Within PBEsol, CoNi₂Cu in No. 10 is found to have an average volume per atom of 10.6 Å^3/atom. Within PET-OMAD-S (machine-learned potential), In₅Al₃P₇As in No. 8 (+3% biaxial strain parallel to (001)) is found to have an average volume per atom of 24.3 Å^3/atom. Sb₂SSeTe in No. 160 was studied in PBE+D3(BJ), where its average volume per atom equals 26.8 Å^3/atom. RuPdGe₂ in No. 31 (-1.5% biaxial strain parallel to (100)) was studied in RPBE, where its average volume per atom equals 15.7 Å^3/atom. KYSn2O6 in Amm2 (started as Cm) was studied in r²SCAN, where its average volume per atom equals 13.3 Å^3/atom. Within PET-OMAD-S (machine-learned potential), MoIrSiGe in No. 25 (at 9 gigapascals) is found to have an average volume per atom of 13.3 Å^3/atom. InAlO₃ in No. 161 (-2% biaxial strain parallel to (0001)) was studied in PET-OMat-S (machine-learned potential), where its average volume per atom equals 10.3 Å^3/atom. PdPt₂NiSi₄ in No. 6 (at 2 gigapascals) was studied in PBEsol, where its average volume per atom equals 14.0 Å^3/atom. NaKCl₂ in No. 123 was studied in SevenNet-0 (machine-learned potential), where its average volume per atom equals 28.3 Å^3/atom. Within r²SCAN, LiAg₂Ge in No. 225 is found to have an average volume per atom of 16.1 Å^3/atom. Experimentally, it has a volume of 15.82 Å³/atom (diffraction). Within PET-MAD-S 1.6 (machine-learned potential), NaSn₂As₂ in No. 166 is found to have an average volume per atom of 25.6 Å^3/atom. In the lab, it shows a volume of 25.55 Å³/atom (diffraction). Within MACE-MPA-0 (machine-learned potential), IrCo₂ in No. 156 ([11̄00] axis strained uniaxially by -1%) is found to have an average volume per atom of 12.3 Å^3/atom. MgGa₂As₂ in No. 65 was studied in r²SCAN, where its average volume per atom equals 20.5 Å^3/atom. Within rigid-ion Morse (force field), TiSi₂O₆ in No. 21 (+3% biaxial strain parallel to (001)) is found to have an average volume per atom of 15.8 Å^3/atom. Mn₃Fe₃Sn₂ in No. 187 (+3% biaxial strain parallel to (0001)) was studied in PBE (remark: doubtful: the cell may not be fully relaxed), where its average volume per atom equals 14.8 Å^3/atom. Within PBEsol, AgSe3 in P4/mmm is found to have an average volume per atom of 21.3 Å^3/atom.